PBEsol gives the (110) surface of Fe2PtPd in Pmmm (4.3 Å film) a mean NN distance of 2.505 angstrom, a slab thickness between the outermost nuclei of 2.276 angstrom and a shortest interatomic distance d_min of 2.459 angstrom.
r2SCAN gives InGa2Al3N6 in P1 an a of 3.191 angstrom, a lattice constant b of 5.193 angstrom and a cell parameter along the c axis of 8.498 angstrom.
When undoped RbH (Fm-3m) is measured, the band gap is 4.91 eV (powder, optical transmission). LDA predicts that a neutral H vacancy in rock-salt RbH in Fm-3m (32-atom cell) has a computed widest band gap in the vicinity of the Fermi level of 1.871 eV and a computed occupied-unoccupied gap of 0.000 eV.
As measured, undoped Si3N4 (γ, spinel, Fd-3m) has a band gap of 5.05 eV. HSE06@PBE predicts that a neutral silicon vacancy (4-fold site) in gamma-silicon nitride in Fd3̄m, no. 227 (28 atoms per supercell) has a computed widest band gap in the vicinity of the Fermi level of 1.897 eV and a computed occupied-unoccupied gap of 1.862 eV.
PBE0@PBE predicts that a two-dimensional crystal of ordered In₀.₅Ga₀.₅S in P3̄m1, no. 164 (4 layers thick) has a computed E_g^dir of 2.673 eV.
r2SCAN predicts that epsilon-Ag₃Sn (100) in Pmmn, no. 59 (slab thickness = 9.6 Å) (remark: doubtful: it includes the strain energy of another functional's geometry) has a surface formation energy of 0.6 J/m².
As measured, ZrO2 (monoclinic, P21/c) has a mean surface energy of 2.9 J/m² (surface enthalpy, hydrated surface, averaged over facets, calorimetry on nanoparticles). PBE predicts that the (100) surface of ZrO2 in Pca21 (7.9 Å film) (remark: doubtful: it includes the strain energy of another functional's geometry) has a surface formation energy of 1.1 J/m².
PBEsol gives a (001)-oriented film of nickel monosilicide (NiSi) (ca. 11 Å thick) a density of states within about 0.2 eV of the Fermi energy of 0.377 states/eV per atom.
As measured, Cu2Sb (P4/nmm) has a = 3.992, c = 6.091 Å (tetragonal) and a density of 8.339 g/cm³. PBEsol gives cuprostibite (dicopper antimonide) an a of 3.960 angstrom, a cell parameter along the c axis of 6.052 angstrom, a D_calc of 8.707 g/cm3, a mean NN distance of 2.572 angstrom and a shortest interatomic distance d_min of 2.551 angstrom.
PBE0@PBE gives a two-dimensional crystal of Hf₃S₃Se₂Te an ionization energy of 6.4 eV.
Measurements on unstrained ZnIn2Se4 (I-4) find a band gap of 1.82 eV. PBEsol gives defect chalcopyrite zinc indium selenide (-1% biaxial strain in the (001) plane) a computed widest band gap in the vicinity of the Fermi level of 0.898 eV and a computed occupied-unoccupied gap of 0.898 eV.
PBE predicts that AuGaHf in P6̄m2, no. 187 has a cell volume per atom of 18 Å^3/atom.
r2SCAN gives CdPb₃Te₄ (100) in C2/m, no. 12 (slab thickness = 7.3 Å) an ionization energy of 4.3 eV.
HSE06 predicts that SSeSi in P3m1, no. 156 has a computed band gap of 1.3 eV.
PBEsol gives NbO₅Ta in P2/m, no. 10 a cell volume per atom of 14 Å^3/atom.
rVV10 predicts that a neutral silver vacancy in Ag₂Cl₆Re in R3̄, no. 148 (36 atoms per supercell) (remark: not the ground state) has an average outward relaxation of the first-neighbor shell around the defect of -0.108 angstrom and a maximum host-atom displacement Δr_max of 0.383 angstrom.
SevenNet-l3i5 (machine-learned potential) gives ordered Si₀.₅Ge₀.₅ in C2/m, no. 12 a formation energy per atom of 0.0 eV per atom.
PET-OMat-S (machine-learned potential) predicts that a neutral yttrium vacancy in Al₂InN₄Y in P4̄2m, no. 111 (32-atom cell, μ_i = μ_i(pure element)) has an E_f of 7.8 eV.
PBE predicts that the (010) surface of Ti3Cr3S in Cm (7.6 Å film) (remark: doubtful) has a work function φ of 2.8 eV.
PBE gives the (100) surface of In2Ga3P5 in Imm2 (8.0 Å film) a mean NN distance of 2.400 angstrom, a slab thickness between the outermost nuclei of 6.699 angstrom and a shortest interatomic distance d_min of 2.345 angstrom.
PBE predicts that CdMg₂O₆Zn₃ in C2, no. 5 has a bulk elastic modulus of 116 GPa.
AM05 predicts that ordered Sn₀.₅Ge₀.₂₅Si₀.₂₅ (112̄0) in R3m, no. 160 (4.2 Å film with H-terminated surfaces) has an electron affinity χ of 3.0 eV.
MS2 gives Ag2SbPS6 in Cm (remark: doubtful: it includes the strain energy of another functional's geometry) an energy relative to the composition-weighted average of AgPS₃ and AgSbS₃ in their C2/m forms of 10.22 meV/atom.
LDA gives GeMg₄N₈SiSn₂ in P1, no. 1 (remark: doubtful: it includes the strain energy of another functional's geometry) a formation energy per atom of -0.9 eV per atom.
LAK predicts that a neutral silicon antisite on the tin site (site 2 of 3) in ordered Sn₁.₅Si₁.₅N₄ in Pm, no. 6 (28-atom cell, μ_i = μ_i(pure element)) (remark: doubtful: it includes the strain energy of another functional's geometry) has an E_f of -4.0 eV.
LDA gives Br₄I₂Na₂Pd in I4/mmm, no. 139 a formation energy per atom of -1.0 eV per atom.
When BN (cubic, F-43m) is measured, the electron affinity is -0.3 eV. PBE predicts that wurtzite boron nitride (101̄0) (slab thickness = 6.6 Å) has an electron affinity χ of 1.3 eV.
r2SCAN gives ordered Hf₀.₅Ti₀.₅O₂ (001) in C2/m, no. 12 (slab thickness = 12.9 Å) a computed E_g^dir of 3.702 eV.
HSE03 predicts that orthorhombic magnesium germanium nitride (100) in Pna2₁, no. 33 (slab thickness = 8.3 Å) has an ionization energy of 5.5 eV.
MACE-MPA-0 (machine-learned potential) gives a neutral barium vacancy in cubic barium stannate (35-atom cell, μ_i = μ_i(pure element)) an E_f of 8.0 eV.
Experiment gives TiSi2 (Fddd) a work function of 3.95 eV. PBEsol gives C49 titanium disilicide (001) (slab thickness = 7.2 Å) a work function φ of 4.5 eV.
PBEsol gives a two-dimensional crystal of S₂Se₂Sn₃Te₂ (remark: doubtful) an ionization energy of 5.7 eV.